Electron mass, by material and method

trigonal Te
- calculated, r2SCAN+rVV10: 0.087 m_e
- calculated, r2SCAN+D3(BJ)-ATM: 0.074 m_e
- calculated, DFT-PBE: 0.073 m_e
- calculated, DFT-r2SCAN: 0.096 m_e
- expt.: 0.08 m_e (density-of-states)

altaite (PbTe)
- calculated, HSE06 with spin-orbit coupling where it matters, over all directions: 0.05 m_e
- calculated, r2SCAN+rVV10: 0.19 m_e
- calculated, HSE06 + spin-orbit coupling: 0.049 m_e
- calculated, DFT-PBE: 0.135 m_e
- calculated, DFT-PBEsol: 0.121 m_e
- expt.: 0.21 m_e (halite, density-of-states)
- expt.: 0.22 m_e (300 K)

tetragonal TlS (I4/mcm)
- calculated, r2SCAN+rVV10: 0.33 m_e
- expt.: 0.07 m_e (tetragonal)

Bi2S3 (Pnma)
- calculated, PBE+D3(BJ): 0.403 m_e
- calculated, DFT (LDA): 0.412 m_e
- expt.: 0.76 m_e (polycrystal, 3.4e+19 carriers per cm³, 295 K)

pseudocubic CdIn2Se4
- calculated, mBJ: 0.209 m_e
- calculated, r2SCAN+rVV10: 0.16 m_e
- calculated, DFT-PBEsol: 0.111 m_e
- calculated, DFT (LDA): 0.105 m_e
- calculated, DFT-r2SCAN: 0.15 m_e
- expt.: 0.15 m_e (α, 300 K, thermoelectric power)

TlCl (Pm-3m)
- calculated, DFT-PBEsol: 0.208 m_e
- calculated, DFT-PBE: 0.218 m_e
- calculated, DFT-r2SCAN: 0.251 m_e
- calculated, r2SCAN+rVV10: 0.25 m_e
- calculated, MS2: 0.231 m_e
- calculated, PW91: 0.213 m_e
- calculated, DFT (LDA): 0.182 m_e
- expt.: 0.56 m_e (polaron mass, low temperature, cyclotron resonance)

wurtzite InN (P63mc)
- calculated, HSE06 + spin-orbit coupling: 0.074 m_e
- calculated, HSE06 with spin-orbit coupling where it matters, over all directions: 0.08 m_e
- expt.: 0.07 m_e (wurtzite, band-edge, recommended value)

CdAs2 (I4122)
- calculated, r2SCAN+rVV10: 0.22 m_e
- calculated, r2SCAN+D4: 0.219 m_e
- calculated, HLE17: 0.115 m_e
- expt.: 0.2 m_e

wurtzite ZnS (P63mc)
- calculated, GLLB-SC: 0.207 m_e
- calculated, DFT-PBEsol: 0.171 m_e
- calculated, mBJ: 0.27 m_e
- calculated, DFT-PBE: 0.173 m_e
- calculated, AM05: 0.176 m_e
- calculated, DFT (LDA): 0.167 m_e
- calculated, rev-vdW-DF2: 0.176 m_e
- calculated, DFT-r2SCAN: 0.199 m_e
- expt.: 0.28 m_e (experimental value quoted from Madelung's 1992 compilation)

Bi12SiO20 (I23)
- calculated, HSE06 with spin-orbit coupling where it matters, over all directions: 0.94 m_e
- calculated, DFT-r2SCAN: 0.84 m_e
- expt.: 14 m_e (photocarrier kinetic response)

1T-TiS2
- calculated, r2SCAN+rVV10: 0.65 m_e
- expt.: 1.5 m_e (C6, single crystal, 9e+20 carriers per cm³, 298 K, n-type, Ti-rich)

BiTeBr (P3m1)
- calculated, r2SCAN+rVV10: 0.23 m_e
- expt.: 0.16 m_e (in the basal plane, Shubnikov-de Haas oscillations)